Simulation summary

Calculations on Ru (ruthenium) (-2% uniaxial strain along [1-100]) with r2SCAN (remark: doubtful) yield a strain energy of 8.941 meV/atom. With SevenNet-0+D3(BJ) (machine-learned potential), we obtain for SiSSe in C2/m an average volume per atom of 25.2 Å^3/atom. Calculations on Ga3AlPSb3 in Cm with PBEsol (remark: doubtful: the gap is so narrow that the bands may be crossed or inverted) yield a computed VBM–CBM gap of 0.04 eV. Calculations on CsInBr2 in R-3m with PET-OMAD-S (machine-learned potential) (remark: without LO-TO splitting) yield a highest phonon wavenumber at q = 0 (without LO–TO splitting) of 87 1/cm. With PBEsol, we obtain for RbScGeCl6 in P312 (-0.75% biaxial strain in the (10-10) plane) (remark: without LO-TO splitting) a highest phonon wavenumber at q = 0 (without LO–TO splitting) of 306 1/cm. With Stillinger-Weber (force field), we obtain for Cd4Zn3S6Se in R3m (+0.5% biaxial strain in the (0001) plane) an average volume per atom of 23.1 Å^3/atom. With HSE06+BSE, we obtain for paraelectric barium aluminate a refractive index at 589 nm including excitonic effects of 1.792. As measured, BaAl2O4 (P63) has a refractive index of 1.683 (at 589 nm). With PET-OMat-S (machine-learned potential), we obtain for Fe2CoGe in P4/mmm (-0.5% biaxial strain in the (100) plane) (remark: without LO-TO splitting) a highest phonon wavenumber at q = 0 (without LO–TO splitting) of 281 1/cm. Calculations on CuPt-ordered GaAlAs2 (+0.75% biaxial strain in the (0001) plane) with PBEsol yield an average volume per atom of 23.1 Å^3/atom. Calculations on Na2GeN2 in I4/mmm (+0.75% biaxial strain in the (100) plane) with SOGGA yield an average volume per atom of 16.2 Å^3/atom. Calculations on Pd3Al in Pm-3m (on the lattice of Pd3In) with HSE06 (remark: without LO-TO splitting) yield a highest phonon wavenumber at q = 0 (without LO–TO splitting) of 177 1/cm. Calculations on L12 NbRh3 with LDA yield a D(E) averaged from about 0.2 eV below to about 0.2 eV above EF of 0.549 states/eV per atom and an average electron speed at the Fermi level of 5.395 10⁵ m/s. Calculations on rock-salt NbC in Fm-3m (+1.5% uniaxial strain along [111]) with HSE06 yield an average volume per atom of 11.1 Å^3/atom. Experimentally, unstrained NbC (Fm-3m) has a volume of 11.16 Å³/atom (diffraction). With MACE-MPA-0 (machine-learned potential), we obtain for PdRh2 in Immm a wavenumber of the lowest-lying optical phonon at the Brillouin zone centre (negative if imaginary) of 124.0 1/cm. Calculations on CrFe2ScN in P4/mmm with PBEsol (remark: doubtful: the cell isn't fully relaxed) yield a K0 of 201 GPa. With LDA, we obtain for AlB2 (aluminum diboride) in P6/mmm a D(E) averaged from about 0.4 eV below to about 0.4 eV above EF of 0.122 states/eV per atom, an arithmetic mean of the Voigt and Reuss shear moduli of 129.7 GPa, a polycrystalline Young's modulus (Hill) of 319.1 GPa, an elastic tensor component C11 of 585.3 GPa, an elastic tensor component C12 of 101.9 GPa and an elastic tensor component C13 of 4.42 GPa. Experiment gives it a Young's modulus of 500 GPa (platelet). Calculations on Al2Se5 in C2/m with SevenNet-0+D3(BJ) (machine-learned potential) yield an average volume per atom of 24.8 Å^3/atom. With sX-LDA, we obtain for SrTlSCl in R3m a computed VBM–CBM gap of 3.04 eV. Calculations on ZrMo2N3 in P-6m2 with PET-OMAD-S (machine-learned potential) (remark: without LO-TO splitting) yield a highest phonon wavenumber at q = 0 (without LO–TO splitting) of 612 1/cm. Calculations on CdZn3Se2Te2 in R3m (+2.25% uniaxial strain along [11-20]) with PET-OMat-S (machine-learned potential) yield a wavenumber of the lowest-lying optical phonon at the Brillouin zone centre (negative if imaginary) of 27.83 1/cm. Calculations on NaLiCa2SbP in Pm with HSEsol (remark: doubtful) yield a hole conductivity effective mass (directional harmonic mean) of 1.173 mₑ. Calculations on GaNbO4 (gallium niobate) in I-4 (on the lattice of GaVO4) with PBEsol+DMFT yield a computed VBM–CBM gap of 6.08 eV. Calculations on Tl2CdF4 in I4/mmm with r2SCAN yield a crystal density of 7.478 g/cm³, an avg. NN distance rNN of 2.319 Å, a unit-cell parameter a of 4.402 Å, a cell parameter along the c axis of 13.69 Å and a ⟨dNN⟩ (Cd site, 6-fold coordination) of 2.208 Å. With HSE06, we obtain for InAlPAs in R3m (at 1 GPa) a computed Eg (direct) of 2.139 eV. With r2SCAN, we obtain for Zr2InAl in P4/mmm (+0.5% biaxial strain in the (100) plane) a D(E) averaged from about 0.2 eV below to about 0.2 eV above EF of 0.633 states/eV per atom, an average electron speed at the Fermi level of 4.251 10⁵ m/s, a strain energy of 0.713 meV/atom and an average in-plane stress (tensile positive) of 1.053 GPa. With MS2, we obtain for InAl4SbAs4 in R3m (remark: doubtful) a conduction-band effective mass of 0.35 mₑ. With r2SCAN, we obtain for MgCd2Hg2Se5 in I-4m2 a hole conductivity effective mass (directional harmonic mean) of 0.197 mₑ. With HSE12s, we obtain for TaN2F4 in P-1 (+3% uniaxial strain along [001], other dimensions held) a computed VBM–CBM gap of 0.00 eV. Calculations on rock-salt NaBr in Fm-3m with PBEsol (remark: without LO-TO splitting) yield a highest phonon wavenumber at q = 0 (without LO–TO splitting) of 136 1/cm. In the lab, NaBr (Fm-3m) shows a highest zone-centre phonon of 135 cm⁻¹ (film, far-infrared transmission). Calculations on HgPb2ZnTe4 in C2/m with r2SCAN yield an average volume per atom of 30.4 Å^3/atom. With HSE03+SOC, we obtain for Al4NSb3 in I-42m (+3% uniaxial strain along [110]) a computed Eg (direct) of 0.571 eV, a strain energy of 6.333 meV/atom and a σ_uniaxial (tensile > 0) of 2.900 GPa. With PBEsol, we obtain for MgZnO2 in R-3m (-0.8% uniaxial strain along [0001]) a computed VBM–CBM gap of 2.29 eV. Experiment gives Mg0.5Zn0.5O (alloy) a band gap of 4.5 eV (film).